Calculated properties

r2SCAN meta-GGA predicts that hexagonal Rb2LiGaF6 (space group P-6m2) has a mean atomic volume of 14.9 A^3/atom. Measurements on Rb2LiGaF6 (R-3m) find a volume of 14.17 Å³/atom (diffraction).
DFT (PBE) gives hexagonal LiAu3Sn4 (space group P6_3mc) a crystal density of 9.35 g cm⁻³, an energy relative to competing phases of -30 meV/atom, a cohesive energy per atom of 3.21 eV per atom and a total DOS at the Fermi energy of 0.30 per eV per atom.
r2SCAN+rVV10 gives cubic Cs2KYCl6 (space group Fm-3m) a calculated minimum direct energy gap of 5.74 eV.
r2SCAN meta-GGA predicts that trigonal thallium selenite (space group P-3m1) has an enthalpy of formation of -0.88 eV per atom.
r2SCAN meta-GGA gives OsReO6 (space group P4/mmm) a magnetization M of 0.00 μ_B/atom.
r2SCAN meta-GGA gives Cs2MgSnO4 (space group I-4) a mean atomic volume of 20.0 A^3/atom.
r2SCAN+U predicts that Mn2VO3(PO4) (space group Cm) has a mean atomic volume of 12.1 A^3/atom.
DFT (PBE) gives trigonal Mg2In6Bi (space group P-31m) an incompressibility of 37 GPa.
r2SCAN+rVV10 predicts that tetragonal Eu3Ga2F8 (space group I4/mmm) has a crystal density of 6.02 g cm⁻³, an energy relative to competing phases of 77 meV/atom, a cohesive energy per atom of 4.97 eV per atom and a total DOS at the Fermi energy of 1.09 per eV per atom.
HSE06 hybrid DFT gives monoclinic lithium carbonate (space group C2) a calculated minimum direct energy gap of 7.23 eV. When Li2CO3 (C2/c) is measured, the optical gap is 7.5 eV (roughly, between 7.1 and 7.6 eV by the onset's assumed shape, at 295 K, by reflection electron energy loss spectroscopy).
r2SCAN meta-GGA predicts that tetragonal LaCo2Ga2 (space group I4/mmm) has a mean atomic volume of 17.8 A^3/atom.
r2SCAN meta-GGA gives rhombohedral Sc2Be2C2S (space group R-3m) a mean atomic volume of 11.5 A^3/atom.
r2SCAN+U gives trigonal NiRhCl6 (space group P312) a magnetization M of 0.12 μ_B/atom.
r2SCAN+U gives hexagonal Ba2FeRuO6 (space group P-6m2) a mean atomic volume of 13.8 A^3/atom.
DFT (PBE) predicts that cubic MnTi2O4 (space group Fd-3m) has a magnetization of 0.49 T, an abs((N_↑ − N_↓)/(N_↑ + N_↓)) at EF of 42 % and a ferromagnetic stabilization energy relative to the lowest competing magnetic order of 39 meV per magnetic atom.
r2SCAN meta-GGA predicts that rhombohedral V2Ni3Si (space group R-3m) has a mean atomic volume of 11.7 A^3/atom.
DFT (PBE) gives rhombohedral Sc2Co3Sb2 (space group R3m) an enthalpy of formation of -0.53 eV per atom.
r2SCAN meta-GGA predicts that trigonal PaNiSi (space group P-3m1) has a crystal density of 9.96 g cm⁻³, an energy relative to competing phases of 13 meV/atom, a cohesive energy per atom of 5.94 eV per atom and a total DOS at the Fermi energy of 0.84 per eV per atom.
r2SCAN meta-GGA predicts that orthorhombic AgPbCuMn2Te4 (space group Fmm2) has a crystal density of 5.89 g cm⁻³ and a cohesive energy per atom of 3.10 eV per atom.
r2SCAN meta-GGA predicts that tetragonal EuMnSi (space group P4/nmm) has a mean atomic volume of 21.6 A^3/atom.
r2SCAN+U predicts that orthorhombic KMoF4 (space group Cmcm) has a magnetization M of 0.00 μ_B/atom.
HSE06 hybrid DFT gives trigonal Li2BaHfSi2O8 (space group P-3) a mean atomic volume of 11.7 A^3/atom.
r2SCAN meta-GGA predicts that orthorhombic LuScS3 (space group Pnma) has an incompressibility of 81 GPa.
r2SCAN+U predicts that monoclinic VClF2 (space group Cc) has a largest site-resolved magnetic moment of 1.54 Bohr magnetons, a magnetization of 0.38 T and a ferromagnetic stabilization energy relative to the lowest competing magnetic order of 9 meV per magnetic atom.
r2SCAN+rVV10 predicts that orthorhombic Yb2LuCuSe4 (space group Cmc2_1) has a crystal density of 8.22 g cm⁻³, an energy relative to competing phases of 66 meV/atom, a cohesive energy per atom of 4.81 eV per atom and a total DOS at the Fermi energy of 0.21 per eV per atom.
DFT (PBEsol) predicts that LuB2C2 (space group Pbam) has a mean atomic volume of 9.7 A^3/atom. As measured, LuB2C2 (P4/mbm) has a volume of 9.76 Å³/atom (diffraction).
r2SCAN+U gives monoclinic lithium nickel oxide (space group C2/m) a crystal density of 4.84 g cm⁻³ and an energy relative to competing phases of 13 meV/atom. When LiNiO2 (layered, R-3m) is measured, the density is 4.7 g/cm³.
r2SCAN+U gives rhombohedral SrLaFe2O6 (space group R-3) a largest site-resolved magnetic moment of 3.89 Bohr magnetons, a magnetization of 0.40 T, an abs((N_↑ − N_↓)/(N_↑ + N_↓)) at EF of 100 % and a ferromagnetic stabilization energy relative to the lowest competing magnetic order of -49 meV per magnetic atom.
DFT (PBE) gives 4H-strontium manganite (space group P6_3/mmc) a magnetization M of 0.00 μ_B/atom.
HSE06 hybrid DFT predicts that orthorhombic CdSnSBr2 (space group Cmcm) has a calculated band gap of 2.98 eV. Measurements on CdSnSBr2 (orthorhombic) find a band gap of 2.72 eV.
r2SCAN meta-GGA gives tetragonal LiCuFe2Se4 (space group P-42m) an enthalpy of formation of -0.58 eV per atom.
r2SCAN+rVV10 predicts that TlLaThS4 (space group I212121) has a magnetization M of 0.00 μ_B/atom.